We ran PBE+D3(BJ) on Ga2TeSe (P6_3mc) and found that its calculated minimum direct band gap is 0.359 eV. In experiments on GaTe0.5Se0.5 (alloy, monoclinic, C2/m), the band gap is 1.8 eV (nanostructure, photoluminescence).

When a 2D form of Hf2ZrS6 (hafnium zirconium sulfide) (P-31m) (number of layers: 2) is calculated with DFT-PBE, the calculated minimum direct band gap is 1.534 eV.

When a sheet of MgSn5O6 (Cm) (2 layers) is calculated with HSE03, the calculated minimum direct band gap is 2.041 eV.

We ran DFT-PBEsol on the (0001) surface of alpha-quartz SiO2 (P3121) (9.1 Å film) and found that its calculated minimum direct band gap is 3.725 eV. Measurements on bulk SiO2 (P42/mnm) find an optical gap of 8.75 eV (single crystal, 290 K, optical absorption threshold).